Computed values

HSE06 predicts that MgTiCuZn (F-43m, no. 216) (pressurized to 20 GPa) has an atomic volume of 13 Å³ per atom.
r²SCAN predicts that Zr2ZnAgIn2 (P-6m2, no. 187) has a D(E) averaged from about 0.4 eV below to about 0.4 eV above E_F of 0.510 states/eV per atom and a frequency of the highest optical mode at Γ in the computed cell of 213.9 cm-1.
GGA-PBEsol gives Ta2GeP (Pc) an incompressibility of 194 GPa.
r2SCAN+D3(BJ) gives In3GaSe2S2 (R3m, no. 160) (+3% axial strain along [11-20] at fixed cross-section) an average distance from each atom to its closest neighbor of 2.544 Å, a smallest first-neighbour distance of indium of 2.528 Å and a maximum first-shell bond length around indium of 2.791 Å.
r²SCAN gives SrIrGe2 (R-3m, no. 166) (+0.75% equibiaxial strain in (0001)) an atomic volume of 21 Å³ per atom.
r²SCAN predicts that ScNiCuZn (F-43m, no. 216) has a D(E) averaged from about 0.2 eV below to about 0.2 eV above E_F of 0.545 states/eV per atom, an avg. Fermi velocity v_F of 5.587 10⁵ m/s, an intraband plasma frequency ω_p (isotropic average) of 5.859 eV and a (ρλ)_avg over directions of 8.519 10⁻¹⁶ Ω m².
GFN1-xTB (tight binding) gives Ge4SiC3 (P3m1, no. 156) (remark: without LO-TO splitting) a highest optical phonon frequency at Γ of 1045 cm-1.
MACE-MPA-0 (machine-learned potential) predicts that NbAgCo2Ni2 (Imm2, no. 44) has a formation enthalpy of 0.0 eV atom⁻¹.
GGA-PBEsol predicts that Cd2WMoN4 (P-6m2, no. 187) has an atomic volume of 11 Å³ per atom.
SevenNet-l3i5 (machine-learned potential) predicts that ordered Na0.5Li0.5S (P-6m2, no. 187) has an atomic volume of 21 Å³ per atom.
r²SCAN predicts that VTaC (R3m, no. 160) has an atomic volume of 12 Å³ per atom.
GGA-PBEsol predicts that Ca2Os2SiGeC (Cm, no. 8) has an incompressibility of 104 GPa.
GGA-PBEsol predicts that MgO (magnesium oxide) (Pm-3n, no. 223) has a polycrystalline shear modulus in the Voigt-Reuss-Hill approximation of 33.53 GPa, an E_VRH of 90.38 GPa, a C11 of 190.2 GPa, a C12 of 53.34 GPa and a C44 of 19.87 GPa. Measurements on MgO (Fm-3m) find a shear modulus of 131 GPa. Measurements on MgO (cubic, Fm-3m) find a Young's modulus of 320 GPa.
HSE06 gives ilmenite-type zinc metastannate a theoretical energy band gap of 3.4 eV. Measurements on it find a band gap of 3.7 eV (powder, optical absorption).
r2SCAN+D3(BJ)-ATM predicts that ordered In0.75Ga0.25 (Pm-3m, no. 221) (remark: doubtful: the k-mesh, or the interpolation on it, may be too coarse) has a D(E) averaged from about 0.2 eV below to about 0.2 eV above E_F of 0.509 states/eV per atom and an avg. Fermi velocity v_F of 11.74 10⁵ m/s.
r²SCAN predicts that MgCdPt2In2 (P-4m2, no. 115) (-2% equibiaxial strain in (001)) has a D(E) averaged from about 0.2 eV below to about 0.2 eV above E_F of 0.392 states/eV per atom and an average in-plane normal stress (+ tensile, − compressive) of -2.147 GPa.
HSE06 predicts that AuCu5Sn2 (I4/mmm, no. 139) has a D(E) averaged from about 0.2 eV below to about 0.2 eV above E_F of 0.259 states/eV per atom.
WC predicts that ordered Sn0.5Ge2.5Pb (R3m, no. 160) has a formation enthalpy of 0.2 eV atom⁻¹.
HSE06 predicts that KCoSe2 (R-3m, no. 166) has an atomic volume of 21 Å³ per atom.
GGA-PBEsol gives Ru3AgNi2 (P3m1, no. 156) an atomic volume of 13 Å³ per atom.
GGA-PBEsol predicts that alpha-GeTe (R3m) (at 2 GPa) has an atomic volume of 25 Å³ per atom. As measured, GeTe (Fm-3m) at ambient pressure has a volume of 27.16 Å³/atom (diffraction).
LDA predicts that ordered Ir3Si0.5Ge0.5 (I-42m, no. 121) has a D(E) averaged from about 0.2 eV below to about 0.2 eV above E_F of 0.562 states/eV per atom.
HSEsol gives SrPdZn2In (Imm2) a D(E) averaged from about 0.2 eV below to about 0.2 eV above E_F of 0.467 states/eV per atom.
HSE06 predicts that Sn4Se5 (I4/m) has a formation enthalpy of -0.3 eV atom⁻¹.